rVV10 run on CuAsF5 (C2/c, No. 15) (remark: not the ground state) finished: calculated largest E_g near the Fermi energy = 2.488 eV, calculated electronic gap between occupied and empty levels = 0.696 eV
hybrid DFT (HSE06) run on Cs2AgNbS4 (P-1, No. 2), point defect Pb_Ag, 1 of 4 replaced finished: calculated largest E_g near the Fermi energy = 1.703 eV, calculated electronic gap between occupied and empty levels = 1.210 eV, total spin magnetic moment of the cell = 1 μ_B, maximum site-projected spin moment = 0.252 μ_B
DFT (r2SCAN) run on Hf2ZrSe6, neutral Se vacancy (next to 3 Hf) in a sheet, 27-atom cell finished: calculated largest E_g near the Fermi energy = 1.287 eV, calculated electronic gap between occupied and empty levels = 0.000 eV
HISS run on Cd4S3Se (P-4m2) finished: calculated largest E_g near the Fermi energy = 2.303 eV, calculated electronic gap between occupied and empty levels = 2.303 eV
hybrid DFT (HSE06) run on fergusonite GdTaO4 (C2/c, No. 15), point defect W_Gd, 1 of 4 replaced finished: calculated largest E_g near the Fermi energy = 3.009 eV, calculated electronic gap between occupied and empty levels = 2.241 eV, total spin magnetic moment of the cell = 24 μ_B, maximum site-projected spin moment = 6.939 μ_B
r2SCAN+D3(BJ) run on ordered In0.625Ga0.375P0.5As0.5 (R3m, No. 160) finished: calculated largest E_g near the Fermi energy = 0.333 eV, calculated electronic gap between occupied and empty levels = 0.333 eV
DFT (r2SCAN) run on RuSbP (Pmn2_1, No. 31) finished: calculated largest E_g near the Fermi energy = 0.278 eV, calculated electronic gap between occupied and empty levels = 0.278 eV
DSH run on Ba2LaNbO6 (C2/m), Ca substituting for Ba, 1 in 6 finished: calculated largest E_g near the Fermi energy = 5.829 eV, calculated electronic gap between occupied and empty levels = 5.829 eV
hybrid DFT (HSE06) run on CaTiN2 (Pmmn, No. 59), point defect Se_N (6-fold site), 1 of 16 replaced finished: calculated largest E_g near the Fermi energy = 1.524 eV, calculated electronic gap between occupied and empty levels = 0.000 eV
hybrid DFT (HSE06) run on ZnTe (F-43m, No. 216), point defect Hf_Zn, dopant: Hf, 12.5% (remark: doubtful: the moment doesn't fit the electron count, so bands are partly filled on this k-mesh) finished: calculated largest E_g near the Fermi energy = 1.366 eV, calculated electronic gap between occupied and empty levels = 0.000 eV, total spin magnetic moment of the cell = 1.748 μ_B, maximum site-projected spin moment = 0.952 μ_B; vs measured: undoped ZnTe (F-43m): band gap 2.3 eV (bulk)
hybrid DFT (HSE06) run on Eu2H3Br (P-3m1, No. 164), neutral point defect He_i, 24 atoms/cell finished: calculated largest E_g near the Fermi energy = 1.015 eV, calculated electronic gap between occupied and empty levels = 1.015 eV, total spin magnetic moment of the cell = 56 μ_B, maximum site-projected spin moment = 6.712 μ_B
HSE06+D3(BJ) run on SiS2 (P2_1/c, No. 14), point defect Te_S (site 2 of 2), 1 of 24 replaced finished: calculated largest E_g near the Fermi energy = 3.272 eV, calculated electronic gap between occupied and empty levels = 3.272 eV
HSE06+D3(BJ) run on AlSeI (C2/m, No. 12), point defect As_Se, 1 of 12 replaced finished: calculated largest E_g near the Fermi energy = 2.500 eV, calculated electronic gap between occupied and empty levels = 0.000 eV
r2SCANh run on Mg2HfO4 (Fd-3m), neutral Hf vacancy, 28-atom cell finished: calculated largest E_g near the Fermi energy = 4.482 eV, calculated electronic gap between occupied and empty levels = 4.482 eV
hybrid DFT (HSE06) run on wurtz-stannite Ag2CdGeS4, point defect Fe_Ag, 1 of 8 replaced finished: calculated largest E_g near the Fermi energy = 0.776 eV, calculated electronic gap between occupied and empty levels = 0.396 eV, total spin magnetic moment of the cell = 3 μ_B, maximum site-projected spin moment = 2.866 μ_B; vs measured: undoped Ag2CdGeS4 (orthorhombic): band gap 2.32 eV
hybrid DFT (HSE06) run on chalcopyrite AgGaTe2, point defect In_Ga, 1 of 8 replaced finished: calculated largest E_g near the Fermi energy = 1.158 eV, calculated electronic gap between occupied and empty levels = 1.158 eV; vs measured: undoped AgGaTe2 (I-42d): band gap 1.32 eV
hybrid DFT (HSE06) run on MgCu2P2O8 (P1, No. 1), point defect Sb_P (site 2 of 2), 1 of 8 replaced (remark: doubtful) finished: calculated largest E_g near the Fermi energy = 3.669 eV
evGW0@r2SCAN run on ordered W0.5Mo0.5Se1.5Te0.5 (Pmm2, No. 25) finished: calculated largest E_g near the Fermi energy = 1.165 eV, calculated electronic gap between occupied and empty levels = 1.165 eV
r2SCAN+D3(BJ) run on Cs4KCuO2Se (P4/mmm, No. 123), neutral point defect Cs_K, 36 atoms/cell finished: calculated largest E_g near the Fermi energy = 1.112 eV, calculated electronic gap between occupied and empty levels = 1.112 eV
TASK run on PbCd5Se6 (R3), neutral Se interstitial, 24-atom cell finished: calculated largest E_g near the Fermi energy = 1.618 eV, calculated electronic gap between occupied and empty levels = 1.618 eV
hybrid DFT (HSE06) run on AgZnInSe3 (Cm, No. 8), point defect Cd_In, 1 of 6 replaced finished: calculated largest E_g near the Fermi energy = 0.911 eV, calculated electronic gap between occupied and empty levels = 0.000 eV
hybrid DFT (HSE06) run on Ca5ZnO6 (C2/m), Ga substituting for Zn, 1 in 4 finished: calculated largest E_g near the Fermi energy = 2.973 eV, calculated electronic gap between occupied and empty levels = 1.113 eV, total spin magnetic moment of the cell = 1 μ_B, maximum site-projected spin moment = 0.338 μ_B
hybrid DFT (HSE06) run on Ag3PS4 (Pmn2_1, No. 31), point defect Mo_P, 1 of 4 replaced (remark: doubtful) finished: calculated largest E_g near the Fermi energy = 0.940 eV; vs measured: undoped Ag3PS4 (Pmn21): band gap 2.43 eV (powder, diffuse reflectance)
revTPSS run on NiWO4 (P2/c), H substituting for O (next to 1 Ni and 2 W), 12.5% H (remark: not the ground state) finished: calculated largest E_g near the Fermi energy = 0.702 eV, calculated electronic gap between occupied and empty levels = 0.000 eV; vs measured: NiWO4 (P2/c): optical gap 3.0 eV (from a Tauc plot that assumes an indirect gap, at room temperature, by optical absorption, on a platelet of compacted powder)
hybrid DFT (HSE06) run on ordered Sn0.5Ge0.25Si0.25O2 (Imm2, No. 44), point defect W_Sn (site 2 of 2), 1 of 8 replaced finished: calculated largest E_g near the Fermi energy = 1.541 eV, calculated electronic gap between occupied and empty levels = 0.867 eV, total spin magnetic moment of the cell = 2 μ_B, maximum site-projected spin moment = 1.037 μ_B
hybrid DFT (HSE06) run on zinc-blende ZnS (F-43m) finished: calculated largest E_g near the Fermi energy = 3.451 eV, calculated electronic gap between occupied and empty levels = 3.451 eV; vs measured: band gap 3.6 eV (sphalerite)
DFT (r2SCAN) run on NbSn3S8, ultrathin sheet finished: calculated largest E_g near the Fermi energy = 0.424 eV
HSEsol run on In2GaPAs2 (P1, No. 1), neutral point defect Ga_In (site 2 of 3), 36 atoms/cell finished: calculated largest E_g near the Fermi energy = 0.760 eV, calculated electronic gap between occupied and empty levels = 0.760 eV
HSE06+D3(BJ) run on Ga2Se3 (C2/m), Ge substituting for Ga (4-fold site), 1 in 12 (remark: doubtful: a missing or small moment may come from starting with too little spin, or none) finished: calculated largest E_g near the Fermi energy = 1.079 eV, calculated electronic gap between occupied and empty levels = 0.000 eV; vs measured: undoped Ga2Se3 (β, Cc): band gap 2.04 eV (77 K, indirect, electroabsorption)
TPSSh run on Tl2SeBr6 (I4/m, No. 87), neutral point defect Se_Br (site 1 of 2), 36 atoms/cell (remark: doubtful: the run may have ended in a false, metastable or unconverged electronic or spin state) finished: calculated largest E_g near the Fermi energy = 1.384 eV, calculated electronic gap between occupied and empty levels = 0.837 eV
hybrid DFT (HSE06) run on chalcopyrite CuInTe2, point defect As_In, 1 of 8 replaced (remark: doubtful: the step to a band edge, which was taken from another method's bands, may not hold here) finished: calculated largest E_g near the Fermi energy = 1.071 eV, calculated electronic gap between occupied and empty levels = 1.071 eV; vs measured: undoped CuInTe2 (chalcopyrite, I-42d): band gap 0.98 eV
DD-r2SCANH run on ordered FrCl0.25Br0.75 (Pm-3m, No. 221), point defect Te_Br, 1 of 12 replaced (remark: doubtful) finished: calculated largest E_g near the Fermi energy = 3.313 eV